When trigonal InAl₂Bi₃ [P3m1, trigonal] (using the InAl₂Sb₃ cell parameters) is calculated with WC, the calculated band gap is 0.00 eV. When triclinic SrFe₂P₄O₁₄ [P-1, triclinic] (ferromagnetically ordered) is calculated with SCAN, the calculated band gap is 1.55 eV. When trigonal WTaTe₄ [P-3m1, trigonal] is calculated with PW91, the calculated band gap is 0.00 eV. When cubic MoNi₂Sn [Fm-3m, cubic] ((001) plane strained biaxially by +1.5%, remaining dimensions unchanged) is calculated with LDA (VWN), the calculated band gap is 0.00 eV. When HfSiO4 [P2] (-2.25% uniaxial strain along [010]) is calculated with HSE06@PBE, the calculated band gap is 6.33 eV. In the lab, unstrained HfSiO4 (amorphous) shows a band gap of 6.0 eV. We ran PBE0@PBE on tetragonal Na₅AuO₂S [P4/mmm, tetragonal] (biaxially strained by -2.4% in the (001) plane) and found that its calculated band gap is 4.18 eV. We ran DFT-PBE on tetragonal Mn₃Co₃Pt₂ [P4mm, tetragonal] (biaxially strained by -2% in the (001) plane) (remark: not the ground state) and found that its calculated band gap is 0.00 eV. We ran PBE+U on rhombohedral CdFeOS [R3m, rhombohedral] and found that its calculated band gap is 0.00 eV. When 6H-SiC [P63mc] is calculated with DFT-PBE, the calculated band gap is 2.01 eV. Experimentally, SiC (P63mc) has a band gap of 3.02 eV (6-layer polytype, an indirect gap, less the exciton's binding energy, at 4.2 K, by photoluminescence). We ran DFT-PBE on tetragonal CaCu₂O₂ [I4₁/amd, tetragonal] (uniaxial strain ∥ [110]: +0.8%) and found that its calculated band gap is 1.51 eV. When orthorhombic FeP [Pnma, orthorhombic] (using the FeAs cell parameters) is calculated with DFT-r2SCAN, the calculated band gap is 0.00 eV. When Ga2PAs [P3m1] is calculated with HSE06@PBE, the calculated band gap is 1.43 eV. In the lab, Ga2PAs (alloy, F-43m) shows a band gap of 2.0 eV (300 K).